Simulation summary

Crystal  Space group  System  Theory  Atomic volume [Å³ per atom]  measured
CsCl-type CuY  -  -  DFT-PBEsol  20.1  -
TiWRu3Co2Ni  #24  -  BEEF-vdW  13.1  -
CsPbBr3  #63  uniaxially strained by +2% along [100]  PET-OMat-S (machine-learned potential)  41.1  unstrained CsPbBr3 (Pnma): volume 39.83 Å³/atom (diffraction)
Cs3RbK2P2  #156  -  DFT-r2SCAN  41.2  -
LaCoH5  #71  P = 8 GPa  PET-OMat-S (machine-learned potential)  8.1  -
ordered InP0.2As0.8  #44  +1.5% biaxial strain parallel to (100)  vdW-DF-cx  28.9  -
sphalerite-type CdSe  -  +1.6% biaxial strain parallel to (110)  AM05  29.1  unstrained CdSe (P63mc): volume 28.05 Å³/atom (diffraction)
Sc4In3N7  #139  19% unlike-species pairs, I4/mmm ordering  PET-OMat-S+D3(BJ) (machine-learned potential)  11.9  -